compound & symmetry & system & method & remark & result & experiment \\
\hline
RhNiAl₂ & Fm-3m & - & SevenNet-l3i5 (machine-learned potential) & - & cell volume per atom 12.9 Å³ per atom & - \\
LaAuZn₂Ga & Imm2 & - & PBEsol & - & density of electronic states g(E) within roughly 0.2 eV on either side of the Fermi level 0.600 states/eV per atom; Hill shear modulus 24.67 GPa; aggregate Young's modulus Y (VRH) 67.87 GPa; direction-averaged Drude plasma frequency 4.966 eV; direction-averaged resistivity scaling figure of merit (ρ0λ) 12.39 10⁻¹⁶ Ω m²; Poisson's ratio (Voigt–Reuss–Hill average) 0.376 & - \\
MgZnCuInS₄ & I-4 & - & PET-OMat-S (machine-learned potential) & - & polycrystalline transverse sound velocity 2.600 km/s; Debye temperature from elastic constants 311.2 K & - \\
Ga₃B₄P₇ & I-4m2 & external pressure of 1.5 GPa & PBEsol & - & calculated VBM–CBM gap 0.23 eV & - \\
ordered LiBa₀.₅Ca₀.₅P & P-3m1 & - & PBEsol & - & Debye temperature from elastic constants 390.6 K & - \\
GaTeCl & P2₁/m & - & r2SCAN+D3(BJ) & - & cell volume per atom 30.0 Å³ per atom & GaTeCl (Pnnm): volume = 28.80 Å³/atom (diffraction) \\
In₂Ga₅P₇ & R3m & - & PBEsol & - & polycrystalline transverse sound velocity 3.197 km/s; Debye temperature from elastic constants 380.0 K & - \\
PbZnS₂ & Pmn2₁ & - & r2SCAN+SOC & - & E_f -0.72 eV per atom & - \\
HfTiSi & P4/nmm & - & AM05 & - & E_f -0.81 eV per atom & - \\
CuTi₂SbP₂ & Pmm2 & - & r2SCAN+SOC & - & density of electronic states g(E) within roughly 0.4 eV on either side of the Fermi level 0.643 states/eV per atom; E_mix (ref. CuTi₂Sb₃ and CuTi₂P₃, both P-4m2) 91.31 meV/atom & - \\
In2AlAs2Bi & Cm & - & r²SCAN & - & ⟨d⟩ from the Bi site to its 4 NNs 2.833 Å & - \\
GaAl3AsSb3 & Amm2 & - & PBE0 & - & cell volume per atom 27.6 Å³ per atom & - \\
ordered Cd₀.₂Mg₀.₈O & I-4m2 & - & PBEsol & - & lowest optical phonon frequency at Γ (imaginary shown as negative) 76.12 cm-1 & - \\
Ti₂Bi₅Se₁₂ & C2/m & - & PBEsol & without LO-TO splitting & ω_max(Γ) 265 cm-1 & - \\
ordered Ta₃Se₀.₅S₀.₅ & Pm-3 & - & HSE06 & - & density of electronic states g(E) within roughly 0.4 eV on either side of the Fermi level 0.382 states/eV per atom; Hill shear modulus 86.02 GPa; aggregate Young's modulus Y (VRH) 224.9 GPa; highest Gamma-point phonon wavenumber of the calculated cell 255.7 cm-1; Poisson's ratio (Voigt–Reuss–Hill average) 0.307; polycrystalline longitudinal elastic wave velocity vl 4.562 km/s & - \\
AuMn2Zn & I-4m2 & - & PBEsol+DMFT & not the ground state & largest lasting magnetic moment of any d shell in the paramagnetic regime 3.613 Bohr magnetons; maximum short-time (τ = 0) d-shell moment 3.727 Bohr magnetons & - \\